DFT results

We ran PET-OMat-S (machine-learned potential) on tetragonal Fe₂Co₃Ni₃ (#115) and found that its stiffness matrix element C44 is 138.0 GPa.

We ran GW (G0W0@PBE) on cubic lithium oxide (#224) and found that its computed band-gap energy is 4.5 eV. In the lab, Li2O (Fm-3m) shows a band gap of 8.0 eV.

When monoclinic Ag₅CuSn₂ (#6) (uniaxially strained by -1% along [001]) is calculated with PET-MAD-S 1.6 (machine-learned potential), the cell volume per atom is 18 Å^3/atom.

When tetragonal zirconia is calculated with DFT-PBE (remark: doubtful), the hole effective mass (harmonic mean over directions) is 1.488 m_0.